First-principles data

- β-Zr₂N₂S, shear strain of +1.5% between the [11̄00] and [112̄0] directions: GGA-PBEsol hole mass (harmonic mean over directions) 0.448 m_e
- rock-salt KCl: GW (G₀W₀@LDA) theoretical smallest direct gap 8.081 eV [expt.: band gap 8.7 eV (single crystal, direct)]
- CoMnP (P6̄2m), Amm2 symmetry before relaxation: GGA-PBE (remark: doubtful: it includes the strain energy of another functional's geometry) energy relative to the P-62m structure 0.24 meV/atom
- WN2 (P63/mmc), +2.4% uniaxial strain along [0001]: GGA-PBEsol static dielectric constant 14.1
- SiCO4 (P21), -2.4% biaxial strain in the (001) plane: WC theoretical band gap 6.47 eV
- SiO2 (Fd-3m), at 1.5 GPa: GGA-PBE theoretical smallest direct gap 5.419 eV [expt.: SiO2 (P42/mnm) at ambient pressure: optical gap 8.75 eV (single crystal, 290 K, optical absorption threshold)]
- AuCuO4 (Amm2), at 4 GPa: vdW-DF-C09 density of states within about 0.2 eV of the Fermi level 0.574 states/eV per atom
- TaNbO₅ (Cmcm): rSCAN volume 18.8 Å³/atom
- Ba2SbVO6 (P4/mmm), no spin: GGA-PBE energy relative to the ferromagnetic start 208.1 meV per V atom
- MgCoTi₂O₆ (R3): rigid-ion Morse (force field) shear modulus (Hill average) 75.47 GPa, Young's modulus (Hill average) 195.8 GPa, elastic constant C11 319.9 GPa, elastic constant C12 125.8 GPa, elastic constant C13 77.53 GPa, elastic constant C33 261.7 GPa
- rutile SnO₂ (P4₂/mnm), -3% strain applied along the [001] axis: GGA-PBE energy relative to the unstrained cell 10.93 meV/atom, uniaxial stress, positive in tension -9.477 GPa
- PtCo₃Sn₂Si₂ (Pm): PET-OMat-S (machine-learned potential) (remark: without LO-TO splitting) highest zone-center phonon 384 cm-1